DFT results

- Ca2 Cl1 Cu1 O2 [R-3m, no. 166]: GGA-PBEsol ε(0) 8.2
- S8 Sn1 Ti2 Zr1 [P2/m, no. 10]: rVV10 DOS within ~0.4 eV of EF 0.165 states/eV per atom, Hill-averaged shear modulus GH 21.99 GPa, E_Hill 55.59 GPa, Poisson's ratio (Voigt–Reuss–Hill average) 0.264
- BaAgZnGa2 [I-4m2]: LDA formation energy -0.34 eV/atom
- BaCaLa2Rh [P4/mmm]: optB88-vdW calculated E_gap 0.00 eV
- Be1 Cd2 Se4 Zn1 [R3m, no. 160]: r²SCAN+D3(BJ) electron effective mass 0.14 m₀
- 4Hb-TaS2, biaxial ε∥ = +1%, (0001) plane: optB88-vdW volume 19.8 Å3/atom [experiment: unstrained TaS2 (Fmm2): volume 35.06 Å³/atom (diffraction)]
- C5 Ti3 W2 [P-6m2, no. 187]: GGA-PBEsol net magnetic moment μ 0.03 μ_B/atom
- Ag1 Co2 Ta1 [P4/mmm, no. 123], lattice parameters set to TaAgAl2 values: WC calculated E_gap 0.00 eV
- ordered LiAl0.5Ga0.5Se2 [I-4, no. 82]: PET-OMAD-S (machine-learned potential) Hill-averaged shear modulus GH 16.72 GPa, E_Hill 43.70 GPa, C11 53.18 GPa, C12 25.38 GPa, C13 32.75 GPa, C33 52.27 GPa
- Mn1 Ti4 [I4/m, no. 87], lattice parameters set to Ti4Mo values: r²SCAN+rVV10 DOS within ~0.2 eV of EF 1.363 states/eV per atom
- Ag3 Fr1 S2 [P-3m1, no. 164]: r²SCAN+SOC electron effective mass 0.49 m₀
- ordered Sn0.5Si2Ge1.5C [Imm2, no. 44]: rMS-RPBEl volume 17.4 Å3/atom
- Ag1 Ba2 Sb1 [R3m, no. 160]: LDA wavenumber of the lowest-lying optical phonon at the Brillouin zone centre (negative if imaginary) 60.76 cm-1
- Mg3Zn3HfO8 [C2/m]: HSE electron effective mass 0.30 m₀
- Al7 Ru1 [Cmmm, no. 65]: r²SCAN DOS within ~0.2 eV of EF 0.450 states/eV per atom
- YTi2Al4 [I4/mmm]: LDA formation energy -0.45 eV/atom
- La1 Na1 O2 [R-3m, no. 166]: HSE volume 20.0 Å3/atom
- Ga2 Mg1 N4 Pb1 [I-42m, no. 121]: DD-r²SCANH+SOC calculated E_gap 1.75 eV
- Ba1 La1 O4 Ru1 [I4mm, no. 107]: r²SCAN (remark: without LO-TO splitting) ω_max(Γ) 611 cm-1
- Cu1 Mo1 Ru5 W1 [Amm2, no. 38], lattice parameters set to WMoRu5Ag values: HSE calculated E_gap 0.00 eV
- Ba2 La1 O6 Ta1 [C2/m, no. 12], biaxial ε∥ = -2%, (001) plane: r²SCAN maximum distance from O to its first-shell neighbors 2.001 angstrom, out-of-plane strain normal to (001) 2.070 %
- GeSn5C2 [P3m1]: GGA-PBEsol DOS within ~0.2 eV of EF 0.364 states/eV per atom
- CsRbMg2Cl6 [Fm-3m]: r²SCAN+D3(BJ)-ATM ε(0) 8.0
- Bi1 Cu3 S4 [P-43m, no. 215]: PET-OMAD-S (machine-learned potential) Hill-averaged shear modulus GH 12.00 GPa, E_Hill 34.19 GPa, C11 88.46 GPa, C12 68.77 GPa, C44 13.70 GPa, Poisson's ratio (Voigt–Reuss–Hill average) 0.424